GaInP<sub>2</sub> (space group P3m1, No. 156) by MACE-MPA-0 (machine-learned potential) => shear modulus (Hill average) 31.70 GPa, Young's modulus (Hill average) 82.34 GPa, elastic constant C11 112.4 GPa, elastic constant C12 51.98 GPa, elastic constant C13 38.85 GPa, elastic constant C33 129.1 GPa
K<sub>6</sub>NbSe<sub>16</sub>Ta (space group C2, No. 5) by PBE => shortest distance from Nb to its first shell of neighbours 2.665 Å, longest distance from Nb to its first shell of neighbours 2.677 Å
GeSb<sub>2</sub>Sc<sub>2</sub>Se<sub>7</sub> (space group P-3m1, No. 164), +1.5% (0001) biaxial strain, out-of-plane dimension fixed by rev-vdW-DF2 => mean electron effective mass 0.26 electron masses
MnP-type NiSi (space group Pnma), -0.5% uniaxial strain along [010] by GFN1-xTB (tight binding) (remark: doubtful: it relaxed to a cell whose proportions differ from the given one's by over 8%) => energy relative to the unstrained cell -0.007 meV/atom, uniaxial stress, positive in tension -0.217 GPa
AlCu (space group P4/mmm, No. 123) by PBE => lowest optical phonon at the zone centre (negative if imaginary) 213.6 cm⁻¹
Na2O6BrCl (space group Cm) by PBEsol => mean distance from the Na site to its 19 nearest neighbours 3.408 Å
Br<sub>2</sub>F<sub>2</sub>Sn (space group Cmmm, No. 65), lattice parameters set to TiF<sub>2</sub>Br<sub>2</sub> values by PBE+D3(BJ) => mean electron effective mass 0.37 electron masses
spinel Ni<sub>2</sub>O<sub>4</sub>Zn by PBE => volume 10 Å³ per atom
Al<sub>2</sub>BiRuSe<sub>6</sub> (space group R3, No. 146), under 5 GPa by vdW-DF-cx => volume 21 Å³ per atom
In3Al3N4P2 (space group P3m1) by MACE-MPA-0 (machine-learned potential) => volume 16 Å³ per atom
wurtzite InN (space group P63mc) by r²SCAN => bulk modulus 139 GPa [experiment: bulk modulus 139 GPa (wurtzite, from measured elastic constants)]
In<sub>5</sub>N<sub>8</sub>Y<sub>3</sub> (space group Cmm2, No. 35) by PW91 (remark: doubtful) => hole mass (harmonic mean over directions) 0.531 m_e
LaRu<sub>3</sub>Si<sub>2</sub> (space group P6/mmm, No. 191) by PBEsol => density of states within about 0.2 eV of the Fermi level 0.879 states/eV per atom
NiPd<sub>2</sub>PtSi<sub>4</sub> (space group Pm, No. 6), (001)-plane biaxial strain: -0.8% by PBE => volume 14 Å³ per atom
N<sub>2</sub>TaW (space group Imm2, No. 44), shear strain of +4.5% between the [100] and [001] directions by PBE => density of states within about 0.2 eV of the Fermi level 0.356 states/eV per atom, mean Fermi velocity 5.327 10⁵ m/s, energy relative to the unstrained cell 15.19 meV/atom, shear stress 10.05 GPa
CuF<sub>12</sub>FePt<sub>2</sub> (space group P-1, No. 2), ε_[100] = -0.75%, uniaxial by PBEsol => longest distance from Cu to its first shell of neighbours 2.035 Å, mean transverse strain 0.129 %
GeN<sub>8</sub>Si<sub>5</sub> (space group R-3m, No. 166), under 6 GPa by PBEsol (remark: doubtful) => hole mass (harmonic mean over directions) 1.052 m_e
Ge<sub>4</sub>N<sub>8</sub>SiZr (space group R3m, No. 160) by PET-OMAD-S (machine-learned potential) => formation energy -0.5 eV per atom
H<sub>2</sub>SSi (space group P4/mmm, No. 123) by WC => density of states within about 0.2 eV of the Fermi level 0.226 states/eV per atom, mean Fermi velocity 4.245 10⁵ m/s
Sb<sub>2</sub>Te<sub>3</sub>, two-dimensional (2D) nanosheet, +2% in-plane uniaxial strain perpendicular to the shortest lattice vector by LDA => hole mass (harmonic mean over directions) 0.505 m_e, energy relative to the unstrained cell 0.585 meV/atom, uniaxial stress, positive in tension 0.248 N/m
24R-CSi by Tersoff (force field) => volume 10 Å³ per atom [experiment: volume 10.37 Å³/atom (24-layer polytype, diffraction)]
orthorhombic ZnSiN2 (space group Pna21), +0.75% uniaxial strain along [100] by PBEsol (remark: without LO-TO splitting) => highest zone-center phonon frequency 920 cm⁻¹
Sr2ZrPbO6 (space group P4/mmm) by PBE => calculated band gap 0.4 eV
AlMoTi (space group P3m1, No. 156) by PBEsol => volume 16 Å³ per atom